First-principles data

According to HSE06 hybrid DFT, trigonal Al3P2Sb [P3m1] (uniaxially strained by -2.4% along [11-20]) has a theoretical band gap of 0.53 eV.
At the DFT (PBEsol) level, Cd4Se2STe [Pm] shows a theoretical band gap of 0.23 eV.
According to r2SCAN meta-GGA, tetragonal Ti-Pt-In compound Ti2PtIn [P4/mmm] has a theoretical band gap of 0.00 eV.
According to HSE06 hybrid DFT, trigonal PbHg7SSe7 [P3m1] has a theoretical band gap of 0.27 eV.
According to DFT (PBEsol), hexagonal Nb-Ru compound NbRu2 [P-6m2] has a theoretical band gap of 0.00 eV.
At the Hartree-Fock level, HgZn4Se2Te3 [R3m] (+1.2% uniaxial strain along [11-20]) shows a theoretical band gap of 6.10 eV.
According to HSE06 hybrid DFT, tetragonal Lu-Pd-Ag compound Lu2PdAg [P4/mmm] (uniaxially strained by +0.5% along [110]) has a theoretical band gap of 0.00 eV.
At the HSE06 hybrid DFT level, TaNbCo4Al6 [I4/mmm] (+0.5% biaxial strain in the (100) plane) shows a theoretical band gap of 0.00 eV.
At the PBEsol+DMFT level, monoclinic TiPt2Se5Te [Cm] shows a theoretical band gap of 0.22 eV.
According to r2SCANh, orthorhombic mercuric sulfate [Pmn21] has a theoretical band gap of 2.85 eV. Experimentally, it has a band gap of 4.13 eV (298 K, UV-Vis-NIR transmittance).
At the CAM-B3LYP+SOC level, orthorhombic antimony(V) oxide [Fdd2] (+2% (001) biaxial strain) shows a theoretical band gap of 5.38 eV. In the lab, Sb2O5 (phase not stated) shows a band gap of 3.0 eV (anodic passive film on the metal).
According to HSE06 hybrid DFT, tetragonal Ti2SiSb3 [P-4m2] has a theoretical band gap of 0.00 eV.
At the HSE06 hybrid DFT level, eta-AuSn4 [Ccce] (uniaxially strained by -1.5% along [100]) shows a theoretical band gap of 0.00 eV.
At the DSH+SOC level, half-Heusler TiPtGe [F-43m] (-3% biaxial strain in the (110) plane) shows a theoretical band gap of 1.19 eV.
At the HSE12s level, tetragonal gold bismuth fluoride AuBiF4 [I41/amd] shows a theoretical band gap of 3.91 eV.
According to ωB97X, tetragonal ordered Cs0.25K0.25Rb0.5AgTe [I4mm] has a theoretical band gap of 5.47 eV.